DFT results

Y$_{3}$Ni$_{4}$As$_{4}$ in Immm; r2SCAN; a-axis lattice constant 3.951 Å; b-axis lattice constant 4.012 Å; unit cell dimension c 23.70 Å; ρ 7.083 g/cm3; mean nearest-neighbour (NN) spacing 2.487 Å
C$_{2}$H$_{6}$N$_{10}$O$_{2}$ in P$\bar{1}$; rVV10 (remark: without LO-TO splitting); maximum zone-center phonon frequency (no LO-TO splitting) 2903 cm^-1
CoAu3C6N6 in P-31m; RS-DDH; computed E$_{gap}$ 5.02 eV
Nb6NiGa in Pm-3; r2SCAN; power reflection coefficient at 589 nm 66.34 %; n at 589 nm 3.113; Im(ñ) at 589 nm 4.481; n at 193 nm 1.655; Im(ñ) at 193 nm 2.710
SnS in P63mc; r2SCAN; cell volume per atom 30.8 A^3/atom; vs measured: SnS (Pnma): volume = 24.31 Å³/atom (diffraction)
MgAl2Se4 in Ima2, C2 order; WC (remark: doubtful: it includes the strain energy of another functional's geometry); formation energy from the elements -0.92 eV/atom
CsCrS$_{2}$O$_{8}$ in P$\bar{3}$; OFR2; largest single-site spin moment (m$_{max}$) 2.785 Bohr magnetons
FeVSb$_{2}$O$_{8}$F$_{2}$ in P$\bar{1}$; PET-OMat-S (machine-learned potential) (remark: without LO-TO splitting); maximum zone-center phonon frequency (no LO-TO splitting) 845 cm^-1
Ba$_{3}$ZrTi$_{2}$O$_{9}$ in Amm2; PBEsol; computed direct gap E$_{g}$,dir 2.181 eV
Rh2CoBi in I4/mmm, spins up-up-down; r2SCAN; total magnetic moment per atom 0.18 μ_B/atom
C$_{6}$H$_{4}$BrNO in P2$_{1}$; rVV10; bulk modulus 11 GPa
InAl$_{2}$B$_{2}$Sb$_{4}$As in Imm2; optPBE-vdW; conduction-band effective mass 0.18 m0
KMgBiBr$_{6}$ in P312, at 3 GPa; HSE06; computed direct gap E$_{g}$,dir 4.266 eV; harmonic average of the effective mass of holes over crystal directions 2.251 m0
Yb$_{2}$O$_{2}$S in P$\bar{3}$m1; SevenNet-l3i5 (machine-learned potential); cell volume per atom 17.2 A^3/atom
PbGeSi$_{4}$N$_{8}$ in I$\bar{4}$, shear strain of +1.5% between the [100] and [001] directions; GFN1-xTB (tight binding); computed direct gap E$_{g}$,dir 2.429 eV
BiTe in P6$_{3}$/mmc; r2SCAN; formation energy from the elements -0.02 eV/atom; vs measured: BiTe (P-3m1): formation enthalpy = -34 kJ/mol, or -0.1762 eV/atom (298 K, EMF of concentration cells)
BeZnSeTe in Pmm2, -3% equibiaxial strain in (010), other strain components zero; r2SCAN; strain energy per atom 20.36 meV per atom; average in-plane stress (tensile positive) -5.111 GPa
ordered LaAl$_{0.5}$Ga$_{0.5}$O$_{3}$ in R$\bar{3}$; SevenNet-0 (machine-learned potential); formation energy from the elements -3.02 eV/atom
Y$_{2}$Ni$_{4}$AlSi$_{3}$ in P$\bar{4}$m2; SCAN; density of electronic states g(E) within roughly 0.2 eV on either side of the Fermi level 0.512 states/eV per atom
Ta$_{5}$VRhNi in P1; HISS; computed E$_{gap}$ 0.00 eV
Sr2Nb2O7 in Cmc21, -3% uniaxial strain along [100], other dimensions held; r2SCAN; mean nearest-neighbour (NN) spacing 1.995 Å; shortest Sr–X distance (X in the first shell) 2.438 Å; longest Sr bond length in the first coordination shell 3.069 Å
Ca2MgAuN in P4/mmm; SevenNet-l3i5 (machine-learned potential); stiffness matrix element C44 33.75 GPa; Voigt-Reuss-Hill Poisson ratio ν$_{VRH}$ 0.272; longitudinal wave speed c$_{L}$ in a polycrystal 4.437 km/s; shear sound speed (polycrystalline) 2.482 km/s; elastic-constant Debye temperature T$_{D}$ 302.0 K
CoAl2SeO8 in Cmmm; PBEsol; density of electronic states g(E) within roughly 0.4 eV on either side of the Fermi level 0.228 states/eV per atom; spin polarisation of the electronic states near the Fermi level -60.47 %; largest single-site spin moment (m$_{max}$) 0.624 Bohr magnetons
1T-TiSe2 in P-3m1; TM (remark: doubtful: it includes the strain energy of another functional's geometry); total-energy difference E − E_R$\bar{3}$m -5.25 meV per atom